Computed values

| Formula | Symmetry | Case | Method | Remark | Result | experiment |
|---|---|---|---|---|---|---|
| CoCu2Pd3In6 | P2/m | - | GGA-PBE | - | average of the 10 shortest interatomic distances from the Pd site 2.763 Å | - |
| AuBiTeSe | No. 160 | - | r²SCAN | - | cell length a 4.277 Å; lattice parameter c 20.02 Å; theoretical density 9.621 g cm⁻³; mean nearest-neighbor separation 2.918 Å | - |
| CrNi₄ | No. 87 | lattice parameters set to NbNi₄ values | GGA-PBEsol | doubtful | maximum local spin moment 0.426 μ_B | - |
| InPS₄ | No. 82 | - | optB88-vdW | - | volume per atom 24.5 Å³/atom | volume = 23.87 Å³/atom (diffraction) |
| GeBiSbS₄ | No. 119 | - | MACE-MPA-0 (machine-learned potential) | - | volume per atom 24.1 Å³/atom | - |
| NbMo₃S₆Se₂ | No. 6 | - | PBE+D3(BJ) | - | theoretical density 5.572 g cm⁻³; mean nearest-neighbor separation 2.430 Å; cell length a 5.578 Å; cell length b 3.221 Å; lattice parameter c 12.13 Å; angle between the a and c axes of the conventional cell 90.11 ° | - |
| NaMnBi | No. 129 | biaxially strained by -0.75% in the (110) plane | PET-OMat-S (machine-learned potential) | - | volume per atom 27.0 Å³/atom | - |
| antifluorite rubidium telluride | No. 225 | - | GW (G0W0@PBE) | - | computed energy band gap 3.42 eV | Rb2Te (phase not stated): band gap = 3.3 eV |
| stannic oxide | No. 137 | - | GGA-PBEsol | - | theoretical density 7.313 g cm⁻³; mean nearest-neighbor separation 2.037 Å; cell length a 3.562 Å; lattice parameter c 5.394 Å; average of the 4 shortest interatomic distances from the Sn site 2.037 Å | SnO2 (phase not stated): density = 6950 kg/m³ (tetragonal) |
| L12 AuCu₃ | - | uniaxial strain ε = +3% along [001] | GGA-PBEsol | - | softest optical mode frequency at q = 0 (negative if unstable) 114.2 1/cm | - |
| CaPbTi₂O₆ | No. 38 | - | mBJ | - | computed energy band gap 3.18 eV | - |
| W3MoS4Se4 | Pmm2 | +2% biaxial strain in the (010) plane, other dimensions held | GFN1-xTB (tight binding) | - | strain energy per atom 9.133 meV per atom; average in-plane stress (tensile positive) 3.917 GPa | - |